DFT results

Within PBEsol, LaMgPd in P6̄2m is found to have a formation energy of -0.62 eV per atom. Cu2ZnGeSe2S2 in Pmn21 was studied in r2SCAN, where its shear modulus equals 34 GPa and its Young's modulus equals 87 GPa. Mg2OSe in P4/nmm was studied in HSE06, where its calculated least direct gap equals 3.87 eV. CuCdGaS₃ in Cm was studied in r²SCAN+rVV10, where its shear modulus equals 27 GPa and its Young's modulus equals 72 GPa. Within r2SCAN, Mg₂CuZn in Fm3̄m is found to have a formation energy of -0.07 eV per atom. Within r²SCAN+rVV10, MgSc₂Te₄ in R3̄m is found to have a density of 5.11 g/cm³ and a cohesive energy of 4.14 eV/atom. Within r²SCAN, against HSE06's band edges, W incorporated on the Ag sublattice in Ag₃Cu₃P₂S₈ in P1 is found to have a defect's donor level, below the conduction-band bottom of 1.30 eV, a defect's acceptor level, above the valence-band top of 1.03 eV and a defect's deepest level, from the nearer band edge of 1.03 eV. Within the study of a defect (r²SCAN, against HSE06's band edges), La on Ru's site in Ru2SeS3 in P21 is found to have a defect's formation energy in mid-gap, under the growth that favours it of 4.14 eV and a defect's formation energy in mid-gap on its cheapest site, under the growth that favours it of 4.14 eV. InVO₄-III was studied in r2SCAN, where its bulk modulus equals 87 GPa. In experiments on it, the bulk modulus is 69 GPa (powder, synchrotron X-ray diffraction in a diamond-anvil cell). Within r2SCAN, KSbO₃ in R3̄ is found to have a shear modulus of 36.8 GPa and a Young's modulus of 95.3 GPa. Within r²SCAN+U, PbMn₂₄Si₇O₃₂F₁₆ in Cm is found to have a volume of 12.2 Å³ per atom. Within revTPSS, F at an interstitial site in Al₈Ge in I4/mmm is found to have a binding energy of one added F atom of 2.23 eV, a volume that one added F atom takes up of 15.7 Å³ and a change of the cell's net moment with one F atom added of 0.00 μB. Ba₂Zr₇O₁₆ in R3̄ was studied in HSE06, where its volume equals 13.1 Å³ per atom. the TiGa₄C₄(0001) surface in P3̄m1 was studied in RPBE, where its adsorption energy of H by RPBE equals -0.26 eV. Within r2SCAN, LaSiO in P4/nmm is found to have a formation energy of -2.02 eV per atom. Within r²SCANh, Ag₈ZnAl₇O₁₆ in P3̄m1 is found to have a formation energy of -2.00 eV per atom. Within r2SCAN, Mn4Ir7Ge6 in Im-3m is found to have a density of 12.79 g/cm³, an energy above competing phases of 41 meV/atom, a cohesive energy of 5.41 eV/atom and a states at Fermi level of 0.32 per eV per atom. Within r2SCAN, the (211) surface of Ta2B in I4/m is found to have a work function of 4.51 eV. CdGeO₃ ilmenite was studied in DD-RSH-CAM with spin-orbit coupling, where its calculated band gap equals 4.35 eV. Bi₂₄NbSb₇S₄₈ in P1 was studied in r²SCAN+rVV10 (remark: the magnetic order is undecided), where its magnetic moment equals 0.03 μB per atom. Within the study of a defect (r²SCAN+rVV10, against HSE06's band edges), F at an interstitial site in monoclinic GeP is found to have a defect's formation energy in mid-gap, under the growth that favours it of 0.89 eV and an interstitial's formation energy in mid-gap, from its element of -2.50 eV. Y5Pt2 in C2/c was studied in r2SCAN, where its volume equals 27.3 Å³ per atom. NaPt₂Se₃ in P3̄m1 was studied in r²SCAN+rVV10, where its density equals 8.11 g/cm³, its energy above competing phases equals -10 meV/atom and its cohesive energy equals 4.22 eV/atom. Within HSE06 with spin-orbit coupling, In₄As₃P in Pmm2 is found to have a calculated band gap of 0.54 eV. the Ag₇Te₂Se₂(110) surface in Cm was studied in r2SCAN, where its surface energy equals 0.21 J/m². Al incorporated on the Si sublattice in X2-Y₂SiO₅ was studied in the study of a defect (r²SCAN, along one configuration coordinate), where its width of the defect's emission band at half its height, at 300 K equals 0.71 eV and its defect's Huang-Rhys factor equals 20.8. GaAlO₃ in R32 was studied in r²SCAN+rVV10, where its bulk modulus equals 250 GPa. Within r2SCAN, Mn₄Fe₃Al in Pmmm is found to have a bulk modulus of 104 GPa. diamond cubic Si in Fd3̄m was studied in r2SCAN, where its density equals 2.31 g/cm³, its energy above competing phases equals 0 meV/atom and its cohesive energy equals 4.67 eV/atom. As measured, it has a density of 2.33 g/cm³ (diamond type) and a cohesive energy of 4.64 eV per atom (diamond, 0 K). Within r²SCAN+rVV10, Sr₄BiO₇ in P2₁ (remark: with spin-orbit coupling) is found to have an energy above competing phases of 51 meV/atom. Within r2SCAN, Ti₂Ta₂In in R3̄m is found to have a bulk modulus of 134 GPa. Tl₂Cu₂SnTe₄ in Ibam was studied in r²SCAN+rVV10, where its volume equals 29.6 Å³ per atom.